DFT results

Compound & Symmetry & Case & Method & Result & experimental value \\
\hline
BeCl$_{4}$Rb$_{2}$ & P2$_{1}$/m & - & PBE & magnetization M 0.00 Bohr magnetons per atom & - \\
NiPtSi & Pnma & nonmagnetic calculation & r2SCAN & E$_{f}$ -0.62 eV per atom & - \\
IrSiTi & P$\bar{6}$2m & - & r2SCAN & E$_{f}$ -1.04 eV per atom & - \\
Cl$_{5}$Cr$_{2}$Cs$_{2}$F & Cc & - & a study of an altermagnet's splitting in HSE06 (with r2SCAN+U+rVV10's k-mesh correction) & average altermagnetic spin splitting (HSE06) 0.089 eV & - \\
ZnTe & F-43m & - & DD-r2SCANH with spin-orbit coupling & E$_{g}$^dir − E$_{g}$ (DD-r2SCANH) 0.00 eV & - \\
ScCoSb & Pnma & - & r2SCAN & modulus of rigidity 54 GPa; Young's modulus E 139 GPa & - \\
Cl$_{6}$In$_{3}$Y & P2$_{1}$ & gap: G0W0, wavelength: 589, thickness: 500 & r2SCAN+rVV10 with independent particles and G0W0's gap, at 589 nm & real part of the refractive index at 589 nm (provided the direct gap exceeds the photon energy) 2.02; Δn at 589 nm (for hν < direct E$_{g}$) 0.081 & - \\
Cl$_{2}$O$_{5}$Sc$_{2}$Sr$_{3}$ & I4mm & - & HSE06 & computed band gap E$_{g}$ 4.54 eV & - \\
AuGeY & Imm2 & - & r2SCAN & modulus of rigidity 54 GPa; Young's modulus E 137 GPa & - \\
LiNaPtZn & F$\bar{4}$3m & - & r2SCAN & magnetization M 0.00 Bohr magnetons per atom & - \\
BaFe2O4 & P6322 & - & r2SCAN+U & average volume per atom 16.3 Å^3/atom & BaFe2O4 (Cmc21): volume = 15.40 Å³/atom (diffraction) \\
Be$_{2}$MgO$_{3}$ & Cc & - & r2SCAN & crystallographic density D$_{x}$ 3.02 g cm⁻³; decomposition energy (negative if stable) 137 meV atom⁻¹; E$_{coh}$ per atom 5.81 eV per atom & - \\
Heusler Co2MnSi & Fm-3m & - & r2SCAN & E$_{f}$ -0.49 eV per atom & formation enthalpy = -169.6 kJ/mol (powder, 298 K, high-temperature direct synthesis calorimetry) \\
Bi$_{2}$S$_{13}$Th$_{5}$ & R$\bar{3}$m & - & r2SCAN+rVV10 & crystallographic density D$_{x}$ 5.71 g cm⁻³; decomposition energy (negative if stable) 171 meV atom⁻¹; E$_{coh}$ per atom 5.53 eV per atom & - \\
Sr3La2Al2O7(O2)2 & I4/mmm & - & r2SCAN & magnetization M 0.00 Bohr magnetons per atom & - \\
antifluorite SiSr$_{2}$ & - & - & r2SCAN & crystallographic density D$_{x}$ 3.04 g cm⁻³; decomposition energy (negative if stable) 6 meV atom⁻¹; E$_{coh}$ per atom 3.21 eV per atom & - \\